{"compound": "Pt5U", "space_group": "F-43m, No. 216", "method": "r²SCAN", "cell volume per atom [Å3/atom]": 17.3}
{"compound": "BaSi4O9", "space_group": "P321, No. 150", "method": "r²SCAN", "cell volume per atom [Å3/atom]": 11.7}
{"compound": "Cs3KTe2O6", "space_group": "P321, No. 150", "method": "r²SCANh", "cell volume per atom [Å3/atom]": 24.2}
{"compound": "Hf2HTe", "space_group": "P4/nmm, No. 129", "method": "r²SCAN", "cell volume per atom [Å3/atom]": 18.7}
{"compound": "Zn8MgCu15BiGe7S32", "space_group": "P-4, No. 81", "method": "r²SCAN", "cell volume per atom [Å3/atom]": 19.0}
{"compound": "LiZr2O3", "space_group": "P63/mcm", "method": "r²SCAN", "cell volume per atom [Å3/atom]": 10.9}
{"compound": "Al2Zn2Se5", "space_group": "P21, No. 4", "method": "HSEsol", "cell volume per atom [Å3/atom]": 23.4}
{"compound": "GaPtSi", "space_group": "R-3m, No. 166", "method": "r²SCAN", "cell volume per atom [Å3/atom]": 16.6}
{"compound": "AuScS2", "space_group": "R-3m", "method": "HSE", "cell volume per atom [Å3/atom]": 23.0}
{"compound": "Bi10Se3", "space_group": "R-3m, No. 166", "method": "r²SCAN+rVV10", "cell volume per atom [Å3/atom]": 33.2}
{"compound": "Sn2Sr5As6", "space_group": "Pbam, No. 55", "method": "r²SCAN+rVV10", "cell volume per atom [Å3/atom]": 28.8, "experiment": "volume 28.80 Å³/atom (150 K, diffraction)"}
{"compound": "MnCrB3", "space_group": "Cmcm, No. 63", "method": "r²SCAN", "cell volume per atom [Å3/atom]": 9.6}
{"compound": "Cd8TeS15", "space_group": "R3", "method": "r²SCAN+rVV10", "cell volume per atom [Å3/atom]": 21.6}
{"compound": "W4Na15O20", "space_group": "P-1, No. 2", "method": "r²SCANh", "cell volume per atom [Å3/atom]": 12.3}
{"compound": "Co3NiTe8", "space_group": "P2/m, No. 10", "method": "r²SCAN", "cell volume per atom [Å3/atom]": 22.6}
{"compound": "ZnCu2GeSe2S2", "space_group": "Pmn21, No. 31", "method": "r²SCAN", "cell volume per atom [Å3/atom]": 20.1}